Calculated properties

We ran DFT-PBEsol on Cs2SnCl5Br (space group I4mm) (remark: doubtful) and found that its harmonic average of the effective mass of holes over crystal directions is 1.319 m₀.
We ran PBEsol+DMFT on rock-salt TiC (space group Fm-3m) (+0.75% uniaxial strain along [001]) and found that its computed energy band gap is 0.00 eV.
We ran PET-OMat-S (machine-learned potential) on Cd3S2Se (space group P-4m2) and found that its lattice thermal conductivity at 300 K, averaged over x, y and z is 8.590 W/(m·K), its in-plane (⊥ c) lattice thermal conductivity at 300 K is 8.732 W/(m·K), its c-axis phonon thermal conductivity κ_ph at T = 300 K is 8.307 W/(m·K) and its Tr(κ_L)/3 at 300 K with zero isotopic mass variance is 8.838 W/(m·K).
When In2GaPAs2 (space group Imm2) is calculated with evGW0@r2SCAN, the computed minimum vertical band gap is 0.886 eV.
We ran DFT-PBEsol on trigonal GaGeO₃ (space group P3̄1m) (-2.4% uniaxial strain parallel to [112̄0]) and found that its static dielectric constant is 10.0.
When orthorhombic CdCaSrAsSb (space group Cmc2₁) (-1% uniaxial strain parallel to [100]) is calculated with DFT-r2SCAN (remark: without LO-TO splitting), the highest optical phonon frequency at Γ is 217 cm-1.
When tetragonal Mg-Y-Ag-Au compound Mg₂Y₂Ag₃Au (space group I4mm) is calculated with PET-OMAD-S (machine-learned potential), the G_VRH is 26.42 GPa, the E_VRH is 70.24 GPa, the highest zone-center phonon frequency of the computed cell is 224.3 cm-1, the ΔH_mix relative to MgYAu₂ (P4/mmm) and MgYAg₂ (P4/mmm) is -6.063 meV atom⁻¹, the isotropic Poisson ratio (VRH) is 0.329 and the polycrystalline P-wave velocity is 3.685 km s⁻¹.
We ran OFR2 on orthorhombic AsPO₄ (space group Cmcm) and found that its conduction-band effective mass is 1.20 m₀.
When In3AlSb4 (space group P-43m) is calculated with TM, the computed minimum vertical band gap is 0.396 eV.
We ran DFT-PBEsol on trigonal AlGaNSb (space group P3m1) and found that its lowest zone-center optical phonon frequency (negative if imaginary) is -26.29 cm-1.
When RbCdP (space group P63/mmc) is calculated with DFT-PBEsol, the computed minimum vertical band gap is 0.238 eV.
When A-type yttrium oxide (space group P3̄m1) is calculated with DFT-r2SCAN, the cell length a is 3.656 Å, the lattice parameter c is 5.847 Å, the mass density is 5.542 g/cc, the mean NN distance is 2.270 Å, the shortest Y–neighbor distance in the first coordination shell is 2.197 Å and the maximum distance from Y to its first-shell neighbors is 2.565 Å. In the lab, Y2O3 (Ia-3) shows a density of 5.01 g/cm³ (theoretical density).
When cubic tin carbide Sn₇C (space group P4̄3m) (applied [001]–[110] shear of +4.5%) is calculated with DFT-PBEsol, the lowest zone-center optical phonon frequency (negative if imaginary) is 33.45 cm-1.
We ran DFT-r2SCAN on rhombohedral Ca-Zn-Al compound CaZn₂Al (space group R3̄m) (using the CaCu₂Al cell parameters) and found that its basal-plane ρλ is 10.28 10⁻¹⁶ Ω m² and its ρλ product along [001] is 15.59 10⁻¹⁶ Ω m².
We ran DFT-PBEsol on RhPt (space group I41/amd) and found that its volume is 14.3 Å³/atom.
When tetradymite (Bi₂Te₂S) is calculated with HSE06+D3(BJ), the volume is 29.5 Å³/atom. Experimentally, it has a volume of 32.29 Å³/atom (diffraction).
We ran PBEsol on HSE06 bands with spin–orbit coupling on wurtzite gallium phosphide (space group P6₃mc) and found that its 300 K ab-plane hole mobility μ_h is 264.3 cm2/V·s, its hole mobility along the c axis at 300 K is 174.2 cm2/V·s, its μ_h (strain-plane average, 300 K) is 219.2 cm2/V·s and its mobility of holes along the normal to the strained plane at T = 300 K is 264.3 cm2/V·s. When GaP (F-43m) is measured, the hole mobility is 150 cm²/(V s) (298 K). When GaP (phase not stated) is measured, the hole mobility is 150 cm²/(V s) (298 K, intrinsic, nominal value).
We ran DFT-PBEsol on cubic LaKCsFrI₆ (space group F4̄3m) (remark: doubtful: the cell and its end members may not have kept one structure) and found that its ΔH_mix relative to Fr₂KLaI₆ (Fm3̄m) and Cs₂KLaI₆ (Fm3̄m) is 0.001 meV atom⁻¹.
We ran DFT-PBEsol on hexagonal nickel nitride (space group P6̄m2) (remark: without LO-TO splitting) and found that its highest optical phonon frequency at Γ is 540 cm-1.
We ran PBEsol+SOC on cubic CrBa₂TeO₆ (space group Fm3̄m) and found that its DOS within ~0.2 eV of E_F is 0.191 states/eV per atom, its max. atomic spin moment m_s is 3.003 μ_B and its highest atom-resolved orbital moment m_L in absolute value is 0.044 μ_B.
When tetragonal Ca-Zn-In compound CaZn₃In (space group I4mm) is calculated with SevenNet-l3i5 (machine-learned potential), the lowest zone-center optical phonon frequency (negative if imaginary) is 30.03 cm-1.
When cubic Ca-Y-Ir compound CaYIr₄ (space group F4̄3m) (biaxial ε_∥ = +3%, (001) plane) is calculated with OFR2, the DOS within ~0.2 eV of E_F is 0.895 states/eV per atom, the strain energy E_s is 23.74 meV atom⁻¹ and the mean biaxial stress (tension positive) is 7.135 GPa.
When tetragonal SrBrI (space group P4/nmm) is calculated with DFT (LDA), the computed minimum vertical band gap is 3.501 eV. Experimentally, SrBrI (Pnma) has an optical gap of 5.7 eV (78 K).
When thorianite (thorium dioxide) (-0.75% uniaxial strain parallel to [111]) is calculated with HSE06+BSE (remark: doubtful), the electron–hole binding energy of the lowest direct excitonic state is 0.521 eV and the refractive index n at 589 nm with electron-hole interaction is 2.185. As measured, unstrained ThO2 (Fm-3m) has a refractive index of 2.2 (visible spectrum).
When rhombohedral cesium rubidium bismuth fluoride CsRb₂BiF₆ (space group R3) is calculated with PET-MAD-S 1.6 (machine-learned potential), the volume is 23.4 Å³/atom.
We ran rev-vdW-DF2 on AlSi2HS (space group P3m1) and found that its bulk elastic modulus is 32 GPa.
When hexagonal Zr₂N₂Se (space group P6₃/mmc) (under biaxial strain of +1% in the (0001) plane, other dimensions fixed) is calculated with HISS, the lowest zone-center optical phonon frequency (negative if imaginary) is 70.75 cm-1.
When orthorhombic ordered MgS₀.₅Se₀.₂₅Te₀.₂₅ (space group Amm2) is calculated with PET-OMat-S+D3(BJ) (machine-learned potential) (remark: without LO-TO splitting), the highest optical phonon frequency at Γ is 345 cm-1.
We ran MACE-MPA-0 (machine-learned potential) on tetragonal Cr-Co-Ni compound CrCoNi₂ (space group P4/mmm) and found that its bulk elastic modulus is 212 GPa.
When cubic magnesium orthosilicate (space group Fd3̄m) (biaxial ε_∥ = -3.6%, (001) plane) is calculated with DFT-HSE06, the computed energy band gap is 7.40 eV. When unstrained Mg2SiO4 (forsterite, Pnma) is measured, the band gap is 8.8 eV.
When GeH4 (space group C2/c) (at 8 GPa) is calculated with DFT (LDA), the computed minimum vertical band gap is 4.539 eV.
When orthorhombic Cu-Pd-Al compound CuPd₂Al₄ (space group Cmmm) is calculated with DFT-PBEsol, the DOS within ~0.2 eV of E_F is 0.271 states/eV per atom, the G_VRH is 65.42 GPa, the E_VRH is 169.5 GPa, the isotropic Poisson ratio (VRH) is 0.295, the polycrystalline P-wave velocity is 6.077 km s⁻¹ and the aggregate shear-wave velocity V_S is 3.274 km s⁻¹.